At the DFT-LDA level, magnesium telluride (Fm-3m, No. 225) (+1% biaxial strain in the (001) plane) shows a calculated band gap of 0.30 eV. Experiment gives unstrained MgTe (F-43m) a band gap of 3.67 eV (2 K).
At the rVV10 level, tin ditelluride (P-3m1, No. 164) shows a density of states within about 0.2 eV of the Fermi level of 0.651 states/eV per atom.
According to SG4, Ti3NbCo4Ni2Al2 (Cm, No. 8) (remark: doubtful: the cell and its end members may not have kept one structure) has an energy of mixing from Ti2Co2NiAl and Nb2Co2NiAl in the Cmmm structure of 16.56 meV/atom.
At the r²SCAN level, Pb5SSeTe3 (R3m, No. 160) shows an electron effective mass of 0.39 m_e.
At the evGW0@PBEsol level, Co4As4SeS3 (R3, No. 146) shows a calculated band gap of 1.33 eV.
At the HSE level, VZrTaO6 (P4_2nm, No. 102) (on the lattice of VRuTaO6) shows a largest spin moment on one atom of 1.582 μB.
According to GGA-PBEsol, NaSnIrH6 (P3m1) has an elastic constant C13 of 10.67 GPa, an elastic constant C33 of 22.75 GPa, an elastic constant C44 of 1.15 GPa and a Poisson's ratio (Hill average) of 0.410.
At the WC level, RbVI6 (C2/m, No. 12) shows a density of states within about 0.2 eV of the Fermi level of 0.853 states/eV per atom, a spin polarisation near the Fermi level of 57.10 % and a largest spin moment on one atom of 1.184 μB.
According to HSE, CaWO4 (I41/a) (-1.5% uniaxial strain along [001]) (remark: without LO-TO splitting) has a highest zone-center phonon of 949 cm-1. As measured, unstrained CaWO4 (I41/a) has a highest zone-centre phonon of 911 cm⁻¹ (room-temperature Raman scattering).
According to OFR2, γ′-Fe3PtN has a volume of 11.1 Å³/atom.
According to GGA-PBEsol, CsKTe (R-3m, No. 166) has a static dielectric constant of 6.3.
At the PET-OMAD-S+D3(BJ) (machine-learned potential) level, Zr2TiSe3H3I3 (Cm, No. 8) shows a volume of 18.2 Å³/atom.